DFT results

Crystal, Symmetry, Case, Method, Remark, Result, measured
RuPtAl₂, Fmm2, -, PET-MAD-S 1.6 (machine-learned potential), -, mean atomic volume 14 Å^3/atom, -
CaPd₄O₈, R3̄m, at the lattice parameters of CaNi₄O₈, MS0, -, density of states within about 0.4 eV of the Fermi energy 0.823 states/eV per atom, -
C₈H₁₂Cl₄N₄O₂V₂, P1̄, at 2 GPa, r2SCAN+D3(BJ), -, largest atomic spin magnetic moment 0.730 μB, -
CdMnAu₂, Fm3̄m, -, DFT-LDA, -, density of states within about 0.2 eV of the Fermi energy 0.498 states/eV per atom; average electron speed at the Fermi level 7.234 10⁵ m/s; spin polarization near the Fermi level -38.16 %; largest atomic spin magnetic moment 3.774 μB, -
V₇Zn, I4/mmm, -, DFT-LDA, -, mean atomic volume 13 Å^3/atom, -
RuCoPtPd, Pmmm, at the lattice parameters of FeCoPtPd, r2SCAN meta-GGA, -, net magnetic moment μ 1.1 μ_B/atom, -
La2CoIr3B4C2, P-4m2, -, PBEsol+DMFT, -, largest long-lived d-shell local moment in the paramagnetic state 0.508 μB; largest instantaneous d-shell magnetic moment 1.484 μB; QP mass enhancement 1.391, -
Na₂AuGaF₆, C2/m, -, optB88-vdW, -, calculated minimum direct band gap 3.015 eV, -
C₁₀H₁₆N₂O₈Pd, P1, at 0.5 GPa, rVV10, -, a 4.764 Å; unit-cell parameter b 5.080 Å; lattice constant c 13.43 Å; theoretical density 2.143 g/cm3; average nearest-neighbour interatomic distance 1.149 Å; minimum distance from C to its nearest neighbors 1.096 Å, "C10H16N2O8Pd (P1): a = 4.886, b = 5.16, c = 13.365 Å (single crystal, 200 K, single-crystal X-ray diffraction, on the paper's own axes)"
chalcopyrite CuBS₂, -, (100)-plane biaxial strain: +0.8%, PET-OMAD-S (machine-learned potential), -, strain-induced change in total energy 0.949 meV per atom; average of the two in-plane principal stresses (tension taken as positive) 1.374 GPa, -
RbKSc2S4, P-6m2, -, DFT-LDA, -, mean atomic volume 22 Å^3/atom, -
MnRu₃, Pmmn, (001)-plane biaxial strain: +1.2%, r2SCAN meta-GGA, -, density of states within about 0.2 eV of the Fermi energy 0.912 states/eV per atom; strain-induced change in total energy 7.271 meV per atom; average of the two in-plane principal stresses (tension taken as positive) 7.469 GPa, -
AgCl3, R-3m, -, evGW0@r2SCAN, -, calculated minimum direct band gap 2.533 eV, -
NaLaTa2O6, Fm-3m, -, MACE-MPA-0 (machine-learned potential), without LO-TO splitting, highest optical phonon frequency at Γ 785 1/cm, -
MoCo₂Pt, P4/mmm, -, r2SCAN meta-GGA, -, calculated energy gap 0.0 eV, -
U₂Zr, P6/mmm, -, HSE06 hybrid DFT, -, mean atomic volume 20 Å^3/atom, -